Calculations on GaNi₆Ti (P4/mmm) (+3.6% [100]/[001] shear strain) with HSE12s yield a density of states within about 0.2 eV of the Fermi level of 0.444 states/eV per atom, an energy relative to the unstrained cell of 5.634 meV/atom and a shear stress of 4.534 GPa.

Calculations on CrB (P6₃/mmc) with PBEsol yield a volume of 8.9 Å³ per atom. In experiments on CrB (Cmcm), the volume is 8.50 Å³/atom (diffraction).

With MACE-MPA-0 (machine-learned potential), we obtain for CuPt₅Co₄ (P4/mmm) (biaxially strained by +1% in the (001) plane) a volume of 13.7 Å³ per atom.

With r2SCAN, we obtain for Mo₅Mn₄Ta (P4/mmm) (remark: doubtful) a bulk modulus of 156 GPa.

Calculations on NiCo₃Nb₂Si₄ (P4̄m2) with PBEsol yield an energy of formation of -0.63 eV per atom.

Calculations on AuPt₄Mn₅ (P4/mmm) with PBEsol (remark: not the ground state) yield a volume of 14.6 Å³ per atom.

With LDA, we obtain for Co₂NbSi (Fm3̄m) a volume of 11.9 Å³ per atom.

Calculations on CaSr₂B₆O₁₂ (R3̄) (keeping the Ba₂CaB₆O₁₂ lattice) with WC yield a theoretical band gap of 4.93 eV.

With rMS-RPBEl, we obtain for Pt₂Fe₃ (P6₃/mmc) (remark: doubtful: it includes the strain energy of another functional's geometry) an energy of formation of 0.27 eV per atom.

Calculations on YCs₃F₆ (Fm3̄m) with r2SCAN yield a volume of 24.5 Å³ per atom. Experiment gives YCs3F6 (I4/mmm) a volume of 23.21 Å³/atom (diffraction).

Calculations on FeRuNaP₂ (F222) (chemically ordered, F222) with r2SCAN yield a density of 5.547 g/cm³, a mean distance to the nearest neighbour of 2.374 Å, a lattice constant a of 5.514 Å, a lattice constant b of 9.493 Å and a lattice constant c of 16.60 Å.

With r2SCAN, we obtain for CoPu₂ (P6̄2m) (biaxially strained by +1.2% in the (0001) plane) (remark: doubtful: it relaxed to a cell whose proportions differ from the given one's by over 8%) a net moment of 3.54 μB per atom.

Calculations on zincblende ZnSe (F4̄3m) (+2.4% [110]/[001] shear strain) with HSE06 yield a theoretical smallest direct gap of 2.270 eV, an energy relative to the unstrained cell of 1.655 meV/atom and a shear stress of 0.951 GPa. Experiment gives unstrained ZnSe (sphalerite, F-43m) a band gap of 2.58 eV (at Γ).

With r2SCAN, we obtain for Cu₄Pd₄Mg (I4/mmm) a volume of 13.6 Å³ per atom.

With LDA, we obtain for Cu7Al (I4/mmm) a density of states within about 0.2 eV of the Fermi level of 0.288 states/eV per atom.

Calculations on In₂Te₂S₃ (C2/m) with rev-vdW-DF2 (remark: doubtful: the gap is so narrow that the bands may be inverted) yield a hole mass (harmonic mean over directions) of 0.231 m_e.